First-principles data

Task: estimate the GGA-PBEsol result for LaNi5P3 (space group Cmcm, No. 63).
Answer: PBEsol orientation-averaged coefficient of linear thermal expansion α at 300 K in the full quasiharmonic approximation 11.1 ppm/°C and magnitude ratio of negative to positive mode contributions to the CTE at 300 K (PBEsol) 0.0 %

Q: What does r²SCAN give for BaCa2Ti2H14 (space group I4/mmm, No. 139)?
A: The atomic volume is 10 Å³ per atom.

Q: What does r²SCAN give for perovskite YGaO3?
A: The density is 6.25 g/cm³, the E_hull (compound itself excluded from the hull) is 31 meV/atom and the cohesive energy of the solid is 6.10 eV per atom.

Task: estimate the r²SCAN result for CaCu2S2 (space group P-3m1, No. 164).
Answer: computed minimum direct band gap 1.60 eV

Q: What does r²SCAN+rVV10 give for CaAuSb (space group P63mc, No. 186)?
A: The density is 8.15 g/cm³, the E_hull (compound itself excluded from the hull) is -112 meV/atom, the cohesive energy of the solid is 3.85 eV per atom and the D(E_F) is 0.02 per eV per atom.

Task: estimate the HSE result for K2P2S6 (space group Immm).
Answer: computed energy gap 2.6 eV

Q: What does r²SCAN give for Na2ZnCl4 (space group I-42m)?
A: The formation energy per atom is -1.7 eV per atom.

Q: What does HSE give for Pd2TeI2 (space group Cccm, No. 66)?
A: The computed minimum direct band gap is 0.71 eV.

Task: estimate the HSE result for potassium fluoroselenite (KSeO2F) (space group P21/m, No. 11).
Answer: formation energy per atom -1.6 eV per atom

Task: estimate the r²SCAN result for PtGaAl (space group P42/mmc, No. 131).
Answer: planar-surface α_s 20 %, localized surface plasmon resonance quality factor −ε_1/ε_2 at 532 nm 2.75, reflectance at 532 nm 81 % and light transmittance τ_v of a layer of thickness 10 nm under daylight illumination 54 %

Task: estimate the r²SCAN+rVV10 result for Sc3Pd2Bi3 (space group P3m1, No. 156).
Answer: atomic volume 24 Å³ per atom

Q: What does GGA-PBEsol give for RbK4BH4 (space group P-4m2, No. 115)?
A: The magnetization M is 0.0 μ_B/atom.

Task: estimate the r²SCAN+rVV10 result for Rb2C6H (space group R-3m).
Answer: density 2.86 g/cm³, E_hull (compound itself excluded from the hull) 6 meV/atom, cohesive energy of the solid 5.68 eV per atom and D(E_F) 0.23 per eV per atom

Task: estimate the PBEsol, for the best-conducting or the mean polarisation result for BaPtBi (space group P63/mmc) (wavelength: 633, thickness: 10).
Answer: energy ħω_pl of the lowest plasma resonance (highest-conductivity or mean polarisation) 2.54 eV

Task: estimate the derived from HSE06 and from r²SCAN's bands fitted to HSE06's (with spin-orbit coupling) result for CuGaSeS (space group I212121).
Answer: computed band gap with SOC 1.72 eV
When CuGaSeS (I-42d) is measured, the band gap is 2.08 eV (experimental value quoted from Samanta).

Task: estimate the HSE06 with spin-orbit coupling result for Cs4SnSbF3 (space group P3m1).
Answer: linear spin-splitting coefficient at the valence band maximum (HSE06) 0.00 eV Å, overall uniaxial spin fraction at the conduction band minimum in HSE06 50 %, E_g^dir − E_g (HSE06+SOC) 0.00 eV and valley splitting at the valence band maximum (HSE06) 0.000 meV

Q: What does r²SCAN+rVV10, averaged at 300 K give for TlOBr (space group Pmmn, No. 59)?
A: The average effective mass of holes is 1.52 m_e.

Q: What does r²SCAN+rVV10 give for CsGaH3 (space group C2/m)?
A: The formation energy per atom is -0.3 eV per atom.

Q: What does r²SCAN+rVV10, averaged at 300 K give for zinc antimonite (ZnSb2O4) (space group I222, No. 23)?
A: The average effective mass of holes is 1.19 m_e.

Task: estimate the r²SCAN+rVV10 result for CaCuTeF (space group P4/nmm, No. 129).
Answer: formation energy per atom -2.1 eV per atom

Q: What does r²SCAN give for PdAs (space group Pm-3m, No. 221)?
A: The hyperbolic window width ΔE is 0.00 eV, the C*_ab is 8, the L* colour parameter is 76, the a* value is 6, the yellowness (b*) is 6 and the minimum plasma frequency over polarization directions is 8.19 eV.

Task: estimate the r²SCAN result for CsNa2PS4 (space group I-42m, No. 121).
Answer: density 2.57 g/cm³, E_hull (compound itself excluded from the hull) 17 meV/atom and cohesive energy of the solid 3.35 eV per atom

Task: estimate the r²SCAN, from the Fermi surface result for ThAg2 (space group P6/mmm, No. 191).
Answer: mean intraband plasma frequency 4.00 eV

Task: estimate the r²SCAN result for LaMg2NiIn2 (space group Cmcm).
Answer: atomic volume 23 Å³ per atom

Q: What does r²SCAN+rVV10 give for Hf3N2S (space group P63/mmc)?
A: The formation energy per atom is -1.9 eV per atom.

Task: estimate the r²SCAN result for calcium stannate (CaSnO3) (space group R3c, No. 161).
Answer: atomic volume 13 Å³ per atom
Experimentally, CaSnO3 (Pm-3m) has a volume of 10.97 Å³/atom (diffraction).

Task: estimate the r²SCAN with independent particles and HSE06's gap result for CuN3 (space group I41/amd).
Answer: high-frequency dielectric constant ε_∞ in the independent-particle approximation 5.49, difference in optical absorption threshold between polarizations 0.38 eV, theoretical maximum solar cell efficiency for a film 500 nm thick 13.3 % and absorption coefficient at 589 nm 0.00 per μm

Q: What does HSE give for Sn3OS2 (space group Cmcm, No. 63)?
A: The computed minimum direct band gap is 1.21 eV.

Q: What does r²SCAN+rVV10 give for AgTaOCl4 (space group C2/m) (remark: without LO-TO splitting)?
A: The highest optical phonon frequency at Γ is 468 1/cm.

Q: What does r²SCAN give for ScHfTi2N4 (space group P63/mmc, No. 194)?
A: The density is 7.48 g/cm³, the E_hull (compound itself excluded from the hull) is 54 meV/atom, the cohesive energy of the solid is 6.84 eV per atom and the D(E_F) is 0.38 per eV per atom.

Q: What does r²SCAN give for barium metaphosphate (BaP2O6) (space group P1, No. 1)?
A: The atomic volume is 15 Å³ per atom.
Measurements on BaP2O6 (P212121) find a volume of 14.08 Å³/atom (diffraction).

Task: estimate the r²SCAN result for GePoO4 (space group I41/amd, No. 141).
Answer: density 7.19 g/cm³, E_hull (compound itself excluded from the hull) 36 meV/atom and cohesive energy of the solid 4.32 eV per atom